B2 FeCo [Pm-3m]
functional: PBE
elastic stiffness c44: 130.4 GPa
maximum site-projected spin moment: 2.769 μB
polycrystalline Poisson's ratio ν (Hill average): 0.293
polycrystalline longitudinal elastic wave velocity vl: 6.156 km/s
polycrystalline transverse sound velocity: 3.333 km/s
Debye temperature from elastic constants: 491.1 K
experiment: ordered moment = 3 μB (CuZn type, for Fe, ordered state)

InGaP2 [P3m1]
functional: GFN1-xTB (tight binding)
elastic stiffness c44: 26.36 GPa

LiRhGa2 [Fm-3m]
functional: r2SCAN
elastic stiffness c44: 88.93 GPa
polycrystalline Poisson's ratio ν (Hill average): 0.349

K4Au6S5 [P31m]
functional: PET-OMat-S (machine-learned potential)
elastic stiffness c44: 3.37 GPa
polycrystalline Poisson's ratio ν (Hill average): 0.387
polycrystalline longitudinal elastic wave velocity vl: 1.409 km/s
polycrystalline transverse sound velocity: 0.604 km/s
Debye temperature from elastic constants: 65.16 K

HfTa5C6 [P-3m1]
functional: PET-OMAD-S (machine-learned potential)
elastic stiffness c44: 214.1 GPa

RuNiSn8 [I-4c2]
functional: SevenNet-0 (machine-learned potential)
elastic stiffness c44: 9.25 GPa
polycrystalline Poisson's ratio ν (Hill average): 0.409
polycrystalline longitudinal elastic wave velocity vl: 3.229 km/s
polycrystalline transverse sound velocity: 1.269 km/s
Debye temperature from elastic constants: 149.9 K

GaAl4N5 [R3m]
functional: PET-OMat-S (machine-learned potential)
elastic stiffness c44: 104.2 GPa
polycrystalline Poisson's ratio ν (Hill average): 0.234
theoretical Vickers hardness (Hv, empirical model): 18.21 GPa
polycrystalline longitudinal elastic wave velocity vl: 9.578 km/s
polycrystalline transverse sound velocity: 5.647 km/s
Debye temperature from elastic constants: 840.9 K

Cs2AgBiBr6 double perovskite
functional: PBEsol
elastic stiffness c44: 7.28 GPa
polycrystalline Poisson's ratio ν (Hill average): 0.341
polycrystalline longitudinal elastic wave velocity vl: 2.806 km/s
polycrystalline transverse sound velocity: 1.380 km/s
Debye temperature from elastic constants: 141.0 K
experiment: C44 = 8.56 GPa (single crystal, inelastic X-ray scattering)

CoAg2Cu [R3m]
functional: PET-OMat-S (machine-learned potential)
elastic stiffness c44: 28.39 GPa
polycrystalline Poisson's ratio ν (Hill average): 0.359
polycrystalline longitudinal elastic wave velocity vl: 4.157 km/s
polycrystalline transverse sound velocity: 1.949 km/s
Debye temperature from elastic constants: 266.5 K

TiSnS4 [P3m1]
functional: PET-OMAD-S+D3(BJ) (machine-learned potential)
elastic stiffness c44: 12.28 GPa
polycrystalline Poisson's ratio ν (Hill average): 0.264

Hg2MgSeTe2 [I-4m2]
functional: SevenNet-l3i5 (machine-learned potential)
elastic stiffness c44: 17.83 GPa

RuIr3Ni2Si3 [P3m1]
functional: MACE-MPA-0 (machine-learned potential)
elastic stiffness c44: 38.00 GPa
polycrystalline Poisson's ratio ν (Hill average): 0.409
polycrystalline longitudinal elastic wave velocity vl: 4.606 km/s
polycrystalline transverse sound velocity: 1.809 km/s
Debye temperature from elastic constants: 250.8 K

Sb2SSeTe [R3m]
functional: PET-MAD-S 1.6+D3(BJ) (machine-learned potential)
elastic stiffness c44: 19.60 GPa

Co2AgAl2 [R-3m]
functional: EAM (force field)
remark: doubtful: it relaxed to a cell whose proportions differ from the given one's by over 8%
elastic stiffness c44: 35.28 GPa
polycrystalline Poisson's ratio ν (Hill average): 0.342
polycrystalline longitudinal elastic wave velocity vl: 5.148 km/s
polycrystalline transverse sound velocity: 2.521 km/s
Debye temperature from elastic constants: 345.7 K

Ag2ReMoO6 [R-3]
functional: MACE-MPA-0 (machine-learned potential)
elastic stiffness c44: 63.54 GPa

K [Im-3m]
functional: PBE
elastic stiffness c44: 2.75 GPa
polycrystalline Poisson's ratio ν (Hill average): 0.347
experiment: C44 = 1.9 GPa (bcc, 298 K), Poisson's ratio = 0.35 (bcc)